Simulation summary

According to r2SCAN+U, Cs7V2F11 (P-6) has an energy of formation of -2.77 eV per atom.
According to r2SCAN+U+rVV10, orthorhombic FeCrBr4 (P2_12_12, orthorhombic) has a theoretical least direct gap of 1.44 eV.
According to DFT (r2SCAN), tetragonal Mn3PtC (P4/mmm, tetragonal) (remark: the magnetic order is undecided) has a net moment of 0.00 μB per atom.
At the DFT (r2SCAN) level, LiB4Se3 (R-3) shows a Bader charge of Se of -0.88 e.
At the hybrid DFT (HSE06) level, trigonal GdCmO3 (P3m1, trigonal) shows a theoretical band gap of 4.76 eV.
According to DFT (r2SCAN), monoclinic Ca2NiSi2 (C2/m, monoclinic) has a net moment of 0.00 μB per atom.
At the optB86b-vdW level, orthorhombic PbO (Pmmn, orthorhombic) shows a volume of 20.3 Å³ per atom. As measured, PbO (P4/nmm) has a volume of 19.67 Å³/atom (182 K, diffraction).
At the r2SCAN+rVV10 level, cubic K2LiCrF6 (Fm-3m, cubic) shows a net moment of 0.00 μB per atom.
At the DFT (r2SCAN) level, cubic Li9Mg7N8 (F-43m, cubic) (remark: the magnetic order is undecided) shows a net moment of 0.04 μB per atom.
According to PET-MAD, harmonic (on a structure that the potential relaxed and DFT didn't), AgI (Pnma) has a lowest optical phonon at Γ (negative if imaginary) by a learned potential of 14 cm⁻¹, a highest phonon at Γ without the LO shift by a learned potential of 123 cm⁻¹, a lowest phonon among the waves that double the cell (negative if imaginary) by a learned potential of 10 cm⁻¹, a most imaginary phonon (negative, or 0 if there is none) by a learned potential of 0 cm⁻¹, a top of the phonon spectrum by a learned potential of 131 cm⁻¹ and a mean phonon frequency by a learned potential of 69 cm⁻¹. Measurements on AgI (P63mc) find a highest zone-centre phonon of 112 cm⁻¹ (nanostructure, Raman scattering).
At the r2SCANh level, chalcopyrite MgSiAs2 shows a theoretical band gap of 1.96 eV. Experimentally, it has a band gap of 1.83 eV.
According to DFT (r2SCAN), tetragonal Sr2CuGaO3S (P4/nmm, tetragonal) has a volume of 14.7 Å³ per atom.